Simulation summary

Q: What does r2SCAN+rVV10 give for an In3Te2(01-12) slab (#166)?
A: The surface energy is 0.44 J/m².

Task: estimate the r²SCAN result for Zr2AlGe (Amm2).
Answer: volume 19.2 Å³ per atom

Task: estimate the r²SCAN result for Na2ZrTeO6 (#14).
Answer: volume 11.8 Å³ per atom

Q: What does r2SCAN+rVV10 give for Cs2InH5 (#123)?
A: The magnetic moment is 0.00 μB per atom.

Task: estimate the r²SCAN result for MgGa2SiN4 (#31) (temperature: 300, carriers: electrons, doping: 19).
Answer: ratio of the best axis's peak power factor with electrons at 300 K by AMSET to the worst axis's at that doping 1.1, peak figure of merit with electrons at 300 K for an assumed lattice 0.16, electrons' deformation potential 6.2 eV, electronic permittivity, as AMSET was given it 4.7, static permittivity, as AMSET was given it 9.0 and polar phonon's effective energy 89 meV

Task: estimate the r2SCAN+rVV10 result for La3Sb2S (#70).
Answer: magnetic moment 0.00 μB per atom

Q: What does r²SCAN give for a Th2CI3(1 1 0) slab (#72) (remark: perhaps lowered by a distortion)?
A: The surface energy is 0.21 J/m².

Q: What does HSE06+D3 give for wurtzite InP?
A: The calculated band gap is 1.67 eV.
Experiment gives InP (P63mc) a band gap of 1.42 eV (nanostructure, 300 K, photoluminescence).

Q: What does r2SCAN+rVV10 give for CuMgInTe3 (#8)?
A: The formation energy is -0.54 eV per atom.

Q: What does r²SCAN give for Mg2BiN (Cmcm)?
A: The density is 5.96 g/cm³, the energy above competing phases is 102 meV/atom, the cohesive energy is 3.17 eV/atom and the states at Fermi level is 0.23 per eV per atom.

Task: estimate the a fit to the RPA's screening (on r2SCAN's bands) result for CdHfO3 (#148).
Answer: inverse range of the screening 1.45 Å⁻¹

Q: What does r²SCAN give for CaRuO4 (#60)?
A: The density is 4.32 g/cm³, the energy above competing phases is 3 meV/atom and the cohesive energy is 5.11 eV/atom.